First-principles data

* SrCu2O2 [I41/amd]: WC calculated widest gap near the Fermi level 1.862 eV, calculated gap between filled and empty levels 1.862 eV [observed: band gap 3.34 eV (polycrystal, spectroscopic ellipsometry)]
* CoTeBr [Cm], neutral Br vacancy, 36-atom cell: evGW0@r2SCAN (remark: doubtful) calculated widest gap near the Fermi level 0.729 eV, calculated gap between filled and empty levels 0.729 eV
* In2S2Te [I41md]: HSE06 calculated widest gap near the Fermi level 2.451 eV, calculated gap between filled and empty levels 2.451 eV
* GeGa4Se7 [Pc]: r2SCAN+SOC calculated widest gap near the Fermi level 2.001 eV, calculated gap between filled and empty levels 2.001 eV
* LaB3O6 [C2/c], P substituting for O (site 1 of 3), 1 in 36: DD-r2SCANH calculated widest gap near the Fermi level 4.565 eV, calculated gap between filled and empty levels 4.565 eV, net spin moment of the cell 1 μB, largest spin moment on one atom 0.318 μB
* monoclinic Ba2TiO4, Lu_Ba (8-fold site), 1 in 8: SOGGA calculated widest gap near the Fermi level 2.625 eV, calculated gap between filled and empty levels 0.277 eV
* Ga2Al3BAs6 [Cm], Cd_Al (site 3 of 3), 1 in 18: HSE06 calculated widest gap near the Fermi level 1.101 eV, calculated gap between filled and empty levels 0.000 eV
* HfZrPtSe6 [P3m1]: HSE06 calculated widest gap near the Fermi level 0.508 eV, calculated gap between filled and empty levels 0.508 eV
* Si7Ge2Sn5 [P1]: HISS calculated widest gap near the Fermi level 0.582 eV, calculated gap between filled and empty levels 0.582 eV
* ordered WS1.5Te0.5, substitutional vanadium impurity at the tungsten site (next to 5 S and 1 Te) in a sheet, 1 in 12: r2SCAN+D3(BJ) calculated widest gap near the Fermi level 0.997 eV, calculated gap between filled and empty levels 0.150 eV
* CdHgZn2Te4 [Pm], I_Te (next to 2 Cd, 1 Hg and 1 Zn), 1 in 16: HSE06 calculated widest gap near the Fermi level 1.147 eV, calculated gap between filled and empty levels 0.000 eV
* ordered In0.25Al0.75Te [P63mc], Ga_Al (site 2 of 3), 1 in 18: HSE06+D3(BJ) calculated widest gap near the Fermi level 1.133 eV, calculated gap between filled and empty levels 1.133 eV
* YLu2TaO7 [Cmcm]: optPBE-vdW calculated widest gap near the Fermi level 3.387 eV, calculated gap between filled and empty levels 3.387 eV
* hexagonal perovskite Ba5Nb4O15: HSE06 calculated widest gap near the Fermi level 4.152 eV, calculated gap between filled and empty levels 4.152 eV [observed: band gap 3.85 eV (layered perovskite)]
* Ag3SO4F [P-43m], Na_Ag, 1 in 12: r2SCAN+D4 calculated widest gap near the Fermi level 1.326 eV, calculated gap between filled and empty levels 1.326 eV
* α-Ga2O3 [R-3c], Hf substituting for Ga, 6.25% Hf: r2SCAN calculated widest gap near the Fermi level 3.382 eV, calculated gap between filled and empty levels 0.000 eV [observed: undoped Ga2O3 (α, corundum, R-3c): band gap 5.1 eV]
* β-BeO: HSE06 calculated widest gap near the Fermi level 9.187 eV, calculated gap between filled and empty levels 9.187 eV [observed: BeO (adamantine): band gap 10.5 eV (300 K)]
* KIrS2 [R-3m], V_K^0, 28-atom cell: HSE06 calculated widest gap near the Fermi level 2.279 eV
* AuAgS4 [P2/c], Se_S (site 1 of 2), 1 in 16: HSE06 calculated widest gap near the Fermi level 1.030 eV, calculated gap between filled and empty levels 1.030 eV
* LiMgBN2 [I-4m2], V_Mg^0, 45-atom cell: r2SCAN calculated widest gap near the Fermi level 2.866 eV, calculated gap between filled and empty levels 0.000 eV
* ScAlO3 perovskite [Pnma], Ba_Sc, 1 in 8: HISS calculated widest gap near the Fermi level 5.744 eV, calculated gap between filled and empty levels 0.769 eV, net spin moment of the cell 1 μB, largest spin moment on one atom 0.319 μB
* YInAl4N6 [Cm]: r2SCAN+rVV10 calculated widest gap near the Fermi level 2.793 eV, calculated gap between filled and empty levels 2.793 eV
* rock-salt NaH, V_H^0, 54-atom cell: AM05 calculated widest gap near the Fermi level 2.274 eV, calculated gap between filled and empty levels 1.102 eV
* LiAlPb2O6 [R3]: HSE06 calculated widest gap near the Fermi level 2.046 eV, calculated gap between filled and empty levels 2.046 eV
* RbCaBrI2 [P21/m], Se_Br, 1 in 6: HISS calculated widest gap near the Fermi level 2.352 eV, calculated gap between filled and empty levels 2.210 eV, net spin moment of the cell 1 μB
* Mg2Zn4Se3Te3 [Cm], neutral Te-on-Se antisite (site 3 of 3), 36-atom cell: DSH calculated widest gap near the Fermi level 2.785 eV, calculated gap between filled and empty levels 2.785 eV
* Pb4Sn2STe5 [P3m1], Bi_Te (site 3 of 5), 1 in 20: TASK calculated widest gap near the Fermi level 1.054 eV, calculated gap between filled and empty levels 0.000 eV
* ordered In0.5Al0.5N [Cm]: DSH calculated widest gap near the Fermi level 2.896 eV, calculated gap between filled and empty levels 2.896 eV [observed: In0.5Al0.5N (alloy, wurtzite, P63mc): optical gap 2.56 eV (film, sputtered on sapphire, degenerate n-type 10^20-10^21 cm-3, Burstein-Moss shifted)]
* MnCrF5 [C2/c], Cd substituting for Cr, 25% Cd: r2SCAN (remark: doubtful) calculated widest gap near the Fermi level 1.688 eV
* Ga3AlNP3 [Pmm2], In_Ga (site 3 of 3), 1 in 12: HSE06 calculated widest gap near the Fermi level 1.537 eV, calculated gap between filled and empty levels 1.537 eV
* Sc4N2Se3 [C2/m], neutral Sc interstitial, 27-atom cell: HSE06 calculated widest gap near the Fermi level 1.637 eV, calculated gap between filled and empty levels 0.000 eV
* RbBrCl2 [R-3m], I substituting for Br, 1 in 12: evGW0@PBEsol calculated widest gap near the Fermi level 5.157 eV, calculated gap between filled and empty levels 5.157 eV